DFT results

Bi3AgNa2S6 in C2/m, -0.5% (001) biaxial strain
functional: HSE
remark: doubtful: the step to a band edge, which was taken from another method's bands, may not hold here
calculated smallest valence-to-conduction band gap at the same k-point: 2.033 eV

nickel gallium sulfide in C2/m, +1% axial strain in the [010] direction
functional: TPSS
magnetization M: 0.00 μ_B/atom

GeSc2Se2Te2, isolated sheet
functional: GGA-PBE
average nearest-neighbor distance ⟨dNN⟩: 2.732 Å
separation of the outermost nuclei along the surface normal: 11.28 Å
lattice parameter a: 3.994 Å
avg. NN distance at the Sc site (6 neighbors): 2.840 Å

Mo4S3Te5 in Cm, -2.4% uniaxial strain along [010]
functional: optB88-vdW
electron effective mass m*: 0.68 mₑ

CuPt-type AlInP2, -1.5% (0001) biaxial strain
functional: GGA-PBE
lattice parameter a: 3.989 Å
lattice parameter c: 20.05 Å
crystal density: 3.673 g/cc
average nearest-neighbor distance ⟨dNN⟩: 2.416 Å
minimum first-shell coordination distance d_min of P: 2.368 Å
maximum first-shell P–neighbour separation r_max: 2.577 Å

CdGeI6, sheet
functional: GGA-PBE
calculated band gap: 0.28 eV

WCoAl10 in R-3
functional: PET-OMat-S (machine-learned potential)
elastic stiffness constant C44: 58.10 GPa

cesium silver bismuth bromide in I4/mmm
functional: GGA-PBE
cell volume per atom: 37.9 Å3/atom

LaPd2Ge2 in I4/mmm, at 4 GPa
functional: GGA-PBE
softest optical mode frequency at q = 0 (negative if unstable): 55.41 cm⁻¹

Cu2In in P-3m1, keeping the AgCu2 lattice
functional: GGA-PBEsol
remark: doubtful
⟨vF⟩: 9.322 10⁵ m/s

gamma-copper(I) iodide in F-43m
functional: GGA-PBE
remark: without LO-TO splitting
ω_max(Γ): 125 cm⁻¹
experiment: highest zone-centre phonon 133 cm⁻¹ (single crystal, 80 K, Raman)

AlGa2ScO6 in R3, -2.4% axial strain in the [0001] direction
functional: GGA-PBEsol
strain energy: 4.782 meV per atom
uniaxial stress (tension positive): -6.172 GPa

InSc2YN4 in I-4m2, -2% axial strain in the [110] direction
functional: GGA-PBEsol
remark: doubtful
average electronic part of the relative permittivity: 10.82
orientationally averaged refractive index in the long-wavelength limit: 3.290

rock-salt lead selenide in Fm-3m
functional: GFN1-xTB (tight binding)
cell volume per atom: 26.0 Å3/atom
experiment: volume 28.71 Å³/atom (diffraction)

YTaO4 in P-4m2, at 12 GPa
functional: PBE0@PBE
calculated smallest valence-to-conduction band gap at the same k-point: 5.487 eV
experiment: YTaO4 (C2/c) at ambient pressure: optical gap 5.0 eV (single crystal, absorption edge from Tauc plots of polarized transmittance)

InNi2Sb in P21
functional: LDA
formation energy from the elements: 0.04 eV/atom

Be4CdS3Se2 in R3m
functional: GGA-PBEsol
εs: 8.3

Zn3S2Se in P3m1, pressure: 6 GPa
functional: Stillinger-Weber (force field)
cell volume per atom: 19.7 Å3/atom

SnZrSr2O6 in Amm2
functional: rigid-ion Morse (force field)
remark: doubtful
G_Hill: 97.46 GPa
modulus of elasticity (Hill average): 245.1 GPa
νH: 0.257
isotropic aggregate VP: 7.218 km s⁻¹
speed of sound (shear waves, polycrystal): 4.126 km s⁻¹
elastic Debye temperature θD: 566.9 K

Sc2GeHfO7 in Cm
functional: AM05
cell volume per atom: 13.5 Å3/atom

HgZnSeTe in P3m1
functional: LDA
softest optical mode frequency at q = 0 (negative if unstable): 23.67 cm⁻¹

CuFeSe2 in P3m1
functional: GGA-PBEsol
density of electronic states g(E) within roughly 0.2 eV on either side of the Fermi level: 1.044 states/eV per atom
⟨vF⟩: 1.954 10⁵ m/s
spin polarization P close to the Fermi level: -36.37 %
highest spin magnetic moment among all atomic sites: 3.046 Bohr magnetons

NiPt3Hf4Ge4 in R3m, keeping the Ti4Pt3NiGe4 lattice
functional: SCAN
electron effective mass m*: 1.18 mₑ

L12 PtFe3
functional: r²SCAN
density of electronic states g(E) within roughly 0.2 eV on either side of the Fermi level: 0.959 states/eV per atom
⟨vF⟩: 3.221 10⁵ m/s
spin polarization P close to the Fermi level: -73.82 %
highest spin magnetic moment among all atomic sites: 2.985 Bohr magnetons
experiment: ordered moment 2.7 μB (Cu3Au type, for Fe, 4.2 K, atomically ordered)